Computed values

crystal & space group & case & experiment & method & result \\
\hline
intermetallic Rh$_2$CoBi & I4/mmm & parallel spins & - & r²SCAN & electronic DOS in a window of about ±0.4 eV centered on the Fermi energy 0.391 states/eV per atom; spin polarisation in the vicinity of the Fermi level -0.35 %; largest on-site spin moment 2.033 μB \\
V3Co2 & C2/c & - & - & r2SCAN+rVV10 & electronic DOS in a window of about ±0.4 eV centered on the Fermi energy 1.195 states/eV per atom \\
palladium gold germanide (Pd$_8$AuGe$_2$) & C2/m & - & - & SOGGA & electronic DOS in a window of about ±0.4 eV centered on the Fermi energy 0.500 states/eV per atom \\
ordered Zr$_{0.5}$Ti$_{0.5}$AsSe & C2/c & - & - & vdW-DF-cx & electronic DOS in a window of about ±0.4 eV centered on the Fermi energy 0.231 states/eV per atom \\
ordered Mo$_{0.25}$W$_{0.75}$Te$_2$ & Pm & - & - & r2SCAN+D3(BJ)-ATM & electronic DOS in a window of about ±0.4 eV centered on the Fermi energy 0.236 states/eV per atom \\
intermetallic RhCo$_2$Ni$_8$ & C2/m & biaxial ε$_∥$ = -0.8%, (010) plane & - & GGA-PBEsol & electronic DOS in a window of about ±0.4 eV centered on the Fermi energy 1.339 states/eV per atom; spin polarisation in the vicinity of the Fermi level -52.55 %; largest on-site spin moment 1.721 μB; energy relative to the unstrained structure 1.385 meV atom⁻¹; direction-averaged in-plane stress σ$_{ip}$ (positive for tension) -2.454 GPa \\
Ti6MoWFe4 & I4/mmm & - & - & LDA & electronic DOS in a window of about ±0.4 eV centered on the Fermi energy 0.754 states/eV per atom \\
intermetallic Pt$_5$Al$_3$ & Pbam & - & - & r²SCAN & electronic DOS in a window of about ±0.4 eV centered on the Fermi energy 0.272 states/eV per atom; Hill shear modulus 73.02 GPa; Young's modulus (Voigt–Reuss–Hill average) 197.3 GPa; ν$_H$ 0.351; longitudinal sound velocity v$_l$ (polycrystalline) 4.591 km/s; v$_t$ (polycrystal) 2.199 km/s \\
intermetallic YCoNi$_3$Sn$_6$ & Cm & - & - & HSE06 & electronic DOS in a window of about ±0.4 eV centered on the Fermi energy 0.377 states/eV per atom \\
intermetallic CoIn$_2$ & Fddd & ε_[001] = +1.5%, uniaxial & - & HISS & electronic DOS in a window of about ±0.4 eV centered on the Fermi energy 0.375 states/eV per atom; energy relative to the unstrained structure 2.001 meV atom⁻¹; σ (uniaxial, tension positive) 2.453 GPa \\
intermetallic Nb$_2$Mn$_3$Rh & P6$_3$/mmc & - & - & r²SCAN & electronic DOS in a window of about ±0.4 eV centered on the Fermi energy 1.006 states/eV per atom \\
R-phase NiTi & P$\bar{3}$ & shear strain of +1.12% between the [0001] and [1$\bar{1}$00] directions & - & HSE06 & electronic DOS in a window of about ±0.4 eV centered on the Fermi energy 0.729 states/eV per atom \\
Hf5SSe4Te5 & P3m1 & - & - & r²SCAN & electronic DOS in a window of about ±0.4 eV centered on the Fermi energy 0.225 states/eV per atom \\
orthorhombic TiNiSi & Pnma & +2% uniaxial strain along [100] & - & OFR2 & electronic DOS in a window of about ±0.4 eV centered on the Fermi energy 0.520 states/eV per atom \\
YAl$_2$Hf$_3$C$_5$N & P1 & constrained to the YSc$_2$Hf$_3$C$_5$N lattice & - & r²SCAN & electronic DOS in a window of about ±0.4 eV centered on the Fermi energy 0.401 states/eV per atom \\
Cu$_4$NiSi$_2$S$_7$ & C2 & at p = 6 GPa & - & GGA-PBEsol & electronic DOS in a window of about ±0.4 eV centered on the Fermi energy 0.441 states/eV per atom; spin polarisation in the vicinity of the Fermi level -11.15 %; largest on-site spin moment 0.488 μB \\
InGa$_5$AsBi$_5$ & P3m1 & - & - & rSCAN & electronic DOS in a window of about ±0.4 eV centered on the Fermi energy 0.075 states/eV per atom \\
ordered VSnS$_{1.5}$Se$_{2.5}$ & P3m1 & spins antiparallel between neighbouring (10$\bar{1}$0) planes & - & rev-vdW-DF2 & electronic DOS in a window of about ±0.4 eV centered on the Fermi energy 0.563 states/eV per atom; largest on-site spin moment 1.100 μB; energy relative to the solution obtained from ferromagnetic initial spins 63.31 meV per V atom \\
D88 Mn$_5$Ge$_3$ & - & biaxial ε$_∥$ = -1.2%, (0001) plane & unstrained Mn5Ge3 (hexagonal Mn5Si3-type (D8_8), P63/mcm): ordered moment = 2.35 μB (powder, for Mn, 50 K, vibrating sample magnetometry) & GGA-PBEsol & electronic DOS in a window of about ±0.4 eV centered on the Fermi energy 0.848 states/eV per atom; spin polarisation in the vicinity of the Fermi level -5.53 %; largest on-site spin moment 2.793 μB; energy relative to the unstrained structure 5.156 meV atom⁻¹; direction-averaged in-plane stress σ$_{ip}$ (positive for tension) -4.921 GPa \\
Hf3GeN2 & P63/mmc & - & - & r²SCAN & electronic DOS in a window of about ±0.4 eV centered on the Fermi energy 0.294 states/eV per atom \\
Zr4Co3NiSi4 & I-42m & +1% biaxial strain in the (001) plane & - & r²SCAN & electronic DOS in a window of about ±0.4 eV centered on the Fermi energy 0.799 states/eV per atom; spin polarisation in the vicinity of the Fermi level -47.31 %; largest on-site spin moment 0.826 μB \\
C10H8Cl2AgI2N2 & P-1 & -3.6% biaxial strain in the (001) plane & - & v2-sregTM & electronic DOS in a window of about ±0.4 eV centered on the Fermi energy 0.110 states/eV per atom \\
V2Mn4GeSi & P4/mmm & P4/mmm order with 100% unlike pairs & - & GGA-PBEsol & electronic DOS in a window of about ±0.4 eV centered on the Fermi energy 0.733 states/eV per atom; spin polarisation in the vicinity of the Fermi level -39.44 %; largest on-site spin moment 0.599 μB \\
intermetallic Rh$_4$Cu$_6$NiRu & P$\bar{1}$ & - & - & HSE06 & electronic DOS in a window of about ±0.4 eV centered on the Fermi energy 0.633 states/eV per atom \\